DFT results

With PBE, we obtain for SrAu5 [P6/mmm, No. 191] (+0.75% uniaxial strain along [0001]) (remark: without LO-TO splitting) a maximum zone-center phonon frequency (no LO-TO splitting) of 167 cm⁻¹.
With PET-OMat-S (machine-learned potential), we obtain for TiMn2 [P6_3/mmc, No. 194] (-2.25% biaxial strain in the (0001) plane) an E_strain of 12.47 meV atom⁻¹ and a mean in-plane normal stress in the tension-positive convention of -7.247 GPa.
Calculations on Sr2ScTaO6 [C2/c, No. 15] (+0.5% biaxial strain in the (001) plane) with PBE0 yield a calculated electronic band gap of 5.82 eV.
Calculations on CaZn2N2 [P-3m1, No. 164] (on the lattice of SrZn2N2) with PET-OMAD-S (machine-learned potential) yield a lowest optical phonon frequency at Γ (imaginary shown as negative) of 133.4 cm⁻¹.
Experimentally, unstrained ZrN (Fm-3m) has a volume of 11.99 Å³/atom (diffraction). Calculations on rock salt ZrN (+1% biaxial strain in the (001) plane) with PBEsol yield an average volume per atom of 12.0 Å3/atom.
Calculations on Cs2AuSbCl6 [P4/mmm, No. 123] with PBEsol yield an a of 5.224 Å, a unit cell dimension c of 11.08 Å, a density of 4.380 g/cm^3 and an average distance from each atom to its closest neighbor of 2.797 Å.
With PBE, we obtain for InAlNSb [P3m1, No. 156] (+2% uniaxial strain along [0001], other dimensions held) an average distance from each atom to its closest neighbor of 2.186 Å, a shortest N–X distance (X in the first shell) of 1.881 Å and a maximum distance from N to its first-shell neighbors of 1.881 Å.
Calculations on AsSb [P4/mmm, No. 123] with PET-OMat-S (machine-learned potential) yield a heat of formation of 0.17 eV per atom.
With r²SCAN, we obtain for Nb4O5S5 [P-1, No. 2] (remark: doubtful) an electronic DOS in a window of about ±0.4 eV centered on the Fermi energy of 0.221 states/eV per atom.
With HSEsol, we obtain for Sr2RuSnO6 [I4/m, No. 87] (at 10 GPa) a magnetization M of 0.20 μ_B/atom.
Calculations on GeSi5 [P3m1] with r²SCAN yield a B0 of 93 GPa.
With PBE+U, we obtain for Rb3PdMnO4 [Cmcm, No. 63] a largest local magnetic moment (spin contribution) of 3.790 μ_B.
With PBE, we obtain for TiRuPtSi2 [I-4m2, No. 119] an electronic DOS in a window of about ±0.2 eV centered on the Fermi energy of 0.543 states/eV per atom, a Drude plasma energy ħω_p averaged over directions of 4.251 eV, an ab-plane unscreened plasma frequency of 3.733 eV, an ωp ∥ c of 5.134 eV, a directionally averaged resistivity–mean free path product of 12.62 10⁻¹⁶ Ω m² and a ρλ perpendicular to the c-axis of 15.60 10⁻¹⁶ Ω m².
Calculations on Pb2SnTiO6 [P4mm] with PBEsol yield a density of 8.534 g/cm^3, an average distance from each atom to its closest neighbor of 2.049 Å, an a of 5.619 Å, a unit cell dimension c of 4.171 Å and a mean bond length between the Sn site and its 6 nearest neighbours of 2.066 Å.
Calculations on Au2P3 [C2/m] with HSEsol (remark: doubtful: the gap is so narrow that the bands may be crossed or inverted) yield a calculated smallest direct gap of 0.561 eV.
Calculations on a 2D sheet of Sb2PCl2I with revPBE+D3(BJ) yield an ionisation energy of 4.89 eV.
With HSE06@PBE, we obtain for MgIn2HfO6 [P-3m1, No. 164] (+2.25% uniaxial strain along [11-20]) a calculated smallest direct gap of 2.977 eV.
With r²SCAN, we obtain for Hf2ZrNbN4 [Cmmm, No. 65] (-4.5% uniaxial strain along [001]) a maximum distance from N to its first-shell neighbors of 2.269 Å and a mean ε_trans of 1.327 %.
With PET-OMat-S (machine-learned potential), we obtain for Ti2CoCu [P4/mmm, No. 123] a lowest optical phonon frequency at Γ (imaginary shown as negative) of 103.3 cm⁻¹.
With LDA, we obtain for a 2D sheet of NbWS4 (+1% biaxial strain in its plane) an electronic DOS in a window of about ±0.2 eV centered on the Fermi energy of 0.438 states/eV per atom, an E_strain of 3.107 meV atom⁻¹ and a mean in-plane 2D stress (positive = tensile) of 1.622 N/m.
Calculations on RuNi [P4/mmm, No. 123] (+1.5% shear strain between [001] and [100]) with r2SCAN+rVV10 yield an electronic DOS in a window of about ±0.2 eV centered on the Fermi energy of 1.204 states/eV per atom, an average vF of 4.122 10⁵ m/s, an E_strain of 1.621 meV atom⁻¹ and a tangential stress of 2.909 GPa.
With PET-MAD-S 1.6 (machine-learned potential), we obtain for Sc2B3N5 [C2, No. 5] a heat of formation of -1.36 eV per atom.
With rev-vdW-DF2, we obtain for ordered GeS0.25Se0.75 [Pm, No. 6] (+2.4% biaxial strain in the (001) plane) a maximum distance from Se to its first-shell neighbors of 2.625 Å and a perpendicular strain ε⊥ along the (001) normal of -0.958 %.
With r²SCAN, we obtain for Hg6STe5 [P-4m2] an average volume per atom of 33.9 Å3/atom.
Calculations on Pt2Cu2Al [I4/mmm, No. 139] with SevenNet-l3i5 (machine-learned potential) (remark: doubtful: it relaxed to a cell whose proportions differ from the given one's by over 8%) yield an average volume per atom of 13.7 Å3/atom.
Calculations on PbSrSn2O6 [P4mm, No. 99] with PBE yield an average volume per atom of 14.0 Å3/atom.
With PBEsol, we obtain for B6P3AsSb2 [Pm, No. 6] an average volume per atom of 13.9 Å3/atom.
Calculations on a 2D sheet of BiSBr (+1.5% biaxial strain in its plane) with HSEsol yield a conduction band minimum below the vacuum level of 5.22 eV.
With PBE, we obtain for FeI3O9 [P6_3, No. 173] (+0.8% uniaxial strain along [0001]) (remark: not the ground state; doubtful) a magnetization M of 0.38 μ_B/atom.
Measurements on unstrained Cu2ZnSnSe4 (I-42m) find a volume of 22.93 Å³/atom (diffraction). With PBE, we obtain for Cu2ZnSnSe4 [I-42m] (+1.5% biaxial strain in the (001) plane) an average volume per atom of 24.2 Å3/atom.
Calculations on Hf5Al2C3 [R-3m, No. 166] with rSCAN (remark: doubtful: it includes the strain energy of another functional's geometry) yield a heat of formation of -0.92 eV per atom.
Experimentally, AlTaO4 (C2/m) has a volume of 11.73 Å³/atom (diffraction). With SevenNet-0 (machine-learned potential), we obtain for AlTaO4 [Cmc2_1, No. 36] an average volume per atom of 12.2 Å3/atom.